DFT results

GGA-PBEsol predicts that LuYAl₂O₆ [P4/mmm] (at 8 GPa) has an orientationally averaged effective hole mass (harmonic average) of 0.718 mₑ.

GGA-PBE gives HfNbN₂ [C2/m] (-1.2% uniaxial strain along [100]) a longest center-to-vertex distance in the Hf coordination polyhedron of 2.287 Å and a mean strain normal to the load axis of 0.329 %.

r2SCAN+D3(BJ) predicts that WMoS4 [Cm] (-3.6% biaxial strain in the (100) plane) has a lattice parameter along the a axis of 15.35 Å, a b lattice parameter of 3.057 Å, a c-axis lattice parameter of 10.59 Å, a theoretical density of 6.665 g/cm3, a mean nearest-neighbour distance of 2.378 Å and a min. Mo–1NN distance of 2.375 Å.

r²SCAN predicts that ordered GaP₀.₆Sb₀.₄ [R3m] has a V/N of 23.6 Å³/atom.

SevenNet-0 (machine-learned potential) predicts that α-titanium [P6₃/mmc] (-1.6% biaxial strain in the (0001) plane) (remark: without LO-TO splitting) has a top zone-centre optical mode of 89 1/cm.

GGA-PBEsol predicts that ZrAlC₂ [P4/mmm] has an E_form of -0.02 eV atom⁻¹.

LDA predicts that boron nitride [P6₃/mmc] has a V/N of 8.6 Å³/atom. In the lab, BN (P63/mmc) shows a volume of 9.04 Å³/atom (diffraction).

BLYP predicts that MnSe [P63/mmc] has a calculated minimum direct band gap of 0.652 eV. In experiments on MnSe (F-43m), the band gap is 3.4 eV (film).

revPBE predicts that AuInSn₃ [Cc] has a V/N of 27.2 Å³/atom.

SevenNet-l3i5 (machine-learned potential) predicts that Pd [Fm-3m] has a longitudinal sound velocity vl (polycrystalline) of 4.554 km/s, an isotropic aggregate VS of 2.156 km/s and a ΘD (elastic) of 289.9 K. As measured, it has a longitudinal speed of sound of 4.68 km/s (polycrystal), a transverse speed of sound of 1932 m/s (polycrystal, 293 K) and a Debye temperature of 270 K (resistivity, high-temperature value, from about a third of theta to theta).

r²SCAN predicts that α-MoO3 [Pnma] (remark: doubtful: it includes the strain energy of another functional's geometry) has an E_form of -2.03 eV atom⁻¹. As measured, it has a formation enthalpy of -745.3 kJ/mol (298 K, Kubaschewski thermochemical tables).

rev-vdW-DF2 gives BYNO [Fm3̄m] (+2% biaxial strain in the (111) plane, other dimensions held) (remark: doubtful: the result may have an error that comes from the set-up or the analysis) a me* of 0.67 mₑ.